Calculated properties

We ran r2SCAN+rVV10 on C10H12IN3 in P-1 and found that its volume is 10.6 Å³ per atom.
When C$_{14}$H$_{12}$Ag$_2$N$_2$O$_4$ in C2/c is calculated with r2SCAN+rVV10, the volume is 9.7 Å³ per atom.
When KCo(SeO$_4$)$_2$ in C2/m is calculated with r2SCAN+U, the volume is 14.7 Å³ per atom.
When ZnCoSi$_2$O$_6$ in C2/c is calculated with r2SCAN+U, the volume is 11.0 Å³ per atom.
When Ti$_2$PtCu in P2$_1$/m is calculated with r²SCAN, the volume is 14.8 Å³ per atom.
When AlPNCl5 in P-1 is calculated with r2SCAN+rVV10, the volume is 25.8 Å³ per atom.
When Ni$_2$IrPt$_3$ in Cmmm is calculated with r²SCAN, the volume is 13.7 Å³ per atom.
We ran r²SCAN on Ca$_8$ZnIn$_2$ in C2/m and found that its volume is 32.9 Å³ per atom.
When RbCeGaSe$_4$ in P2$_1$/m is calculated with r2SCAN+rVV10, the volume is 28.8 Å³ per atom.
When Mg$_2$Ir$_4$In$_2$B in I4/mmm is calculated with r²SCAN, the volume is 15.2 Å³ per atom.
We ran r²SCAN on Hf$_5$Ga$_3$ in P6$_3$/mcm and found that its volume is 19.5 Å³ per atom. Experimentally, Hf5Ga3 (P63/mcm) has a volume of 19.48 Å³/atom (diffraction).
We ran r²SCAN on Zr$_2$Cu$_2$Sn in Cmmm and found that its volume is 18.0 Å³ per atom.
We ran r²SCAN on Hf5TiZn4 in P4/mmm and found that its volume is 18.2 Å³ per atom.
We ran r2SCAN+rVV10 on C$_{15}$H$_{12}$CdN$_4$O$_4$ in P$\bar{1}$ and found that its volume is 9.9 Å³ per atom.
When BaLaPd$_2$ in P2$_1$/m is calculated with r²SCAN, the volume is 28.2 Å³ per atom.
We ran r²SCAN on LaIr$_2$Ge$_2$ in I4/mmm and found that its volume is 18.7 Å³ per atom.
We ran r²SCAN on Ba$_3$Bi$_2$PaO$_9$ in P$\bar{3}$m1 and found that its volume is 17.5 Å³ per atom.
When C$_{10}$H$_{14}$N$_4$O$_2$ in Cc is calculated with r2SCAN+rVV10, the volume is 8.3 Å³ per atom.
We ran r2SCAN+rVV10 on RbIn$_3$Br$_4$ in Cmmm and found that its volume is 36.5 Å³ per atom.
When elpasolite Cs$_2$KAlF$_6$ is calculated with r²SCAN, the volume is 17.4 Å³ per atom.
We ran r²SCAN on Sr$_2$Pd$_4$AgGe$_3$ in P$\bar{4}$m2 and found that its volume is 20.1 Å³ per atom.
We ran r²SCAN on Mg$_5$Rh$_2$ in R$\bar{3}$m and found that its volume is 17.3 Å³ per atom. In the lab, Mg5Rh2 (P63/mmc) shows a volume of 18.09 Å³/atom (diffraction).
When CaCo3Si4O12 in P1 is calculated with r2SCAN+U, the volume is 11.0 Å³ per atom.
We ran r²SCAN on MgFe2Pd8 in C2/m and found that its volume is 14.7 Å³ per atom.